First-principles data

Task: estimate the r²SCAN+D3(BJ) result for RuCd2 in I4/mcm.
Answer: formation energy 0.27 eV per atom

Q: What does HSE06+D3(BJ) give for PoCl in C2/m (+0.75% (001) biaxial strain)?
A: The calculated band gap is 1.00 eV.

In experiments on ZnTe (F-43m), the volume is 28.22 Å³/atom (diffraction).
Q: What does Stillinger-Weber (force field) give for ZnTe in P6_3mc?
A: The volume is 28.4 Å³ per atom.

Q: What does LDA give for TiCuPt in P63/mmc?
A: The volume is 14.1 Å³ per atom.

Task: estimate the r2SCAN result for LiAg3Ge2O6 in P2_1.
Answer: formation energy -1.24 eV per atom

Q: What does r2SCAN give for Cd2Zn3Se5 in Imm2 (remark: without LO-TO splitting)?
A: The highest zone-center phonon frequency is 221 cm⁻¹.

Q: What does revTPSS give for Ag2CaSrCl6 in R3 (remark: doubtful: it includes the strain energy of another functional's geometry)?
A: The formation energy is -1.62 eV per atom.

Q: What does r2SCAN give for Ca3VO4 in P2/c?
A: The volume is 12.6 Å³ per atom.

Q: What does rMS-RPBEl give for MgGa2Se4 in Cmcm (remark: doubtful: it includes the strain energy of another functional's geometry)?
A: The formation energy is -0.50 eV per atom.

Q: What does r2SCAN give for Sc3AlN4 in R-3m (+1% (0001) biaxial strain)?
A: The energy relative to the unstrained cell is 3.247 meV/atom and the mean in-plane stress, positive in tension is 5.170 GPa.

Task: estimate the PBEsol result for LaIn2 in Imma.
Answer: Drude plasma energy (mean over directions) 2.673 eV and resistivity times mean free path, ρλ (mean over directions) 24.18 10⁻¹⁶ Ω m²

Q: What does PBEsol give for LaInSe2 in R3m?
A: The hole mass (harmonic mean over directions) is 0.290 m_e, the shear modulus (Hill average) is 14.17 GPa, the Young's modulus (Hill average) is 37.60 GPa, the elastic constant C11 is 57.72 GPa and the elastic constant C12 is 28.07 GPa.

Task: estimate the HSE06 result for Cs2Cd2SSe2 in C2/m (+2% (100) biaxial strain).
Answer: lattice constant a 14.52 Å, lattice constant b 4.542 Å, lattice constant c 8.989 Å, density 4.586 g/cm³, mean distance to the nearest neighbour 2.824 Å and shortest distance from S to its first shell of neighbours 2.492 Å

Task: estimate the LDA result for ScRhGa5 in P4/mmm.
Answer: formation energy -0.60 eV per atom

Measurements on unstrained AgAlO2 (3-layer polytype, R-3m) find a highest zone-centre phonon of 711 cm⁻¹ (powder, Raman).
Task: estimate the r2SCAN result for 2H delafossite AgAlO2 (+0.75% uniaxial deformation along [1-100]) (remark: without LO-TO splitting).
Answer: highest zone-center phonon frequency 804 cm⁻¹

Task: estimate the r2SCAN result for CsTlO2 in R3m.
Answer: lowest optical phonon at the zone centre (negative if imaginary) 50.79 cm⁻¹, mean lattice thermal conductivity at 300 K 3.403 W/(m K), lattice thermal conductivity across the c axis at 300 K 3.850 W/(m K), lattice thermal conductivity along the c axis at 300 K 2.509 W/(m K) and mean lattice thermal conductivity at 300 K with a single isotope of each element 3.404 W/(m K)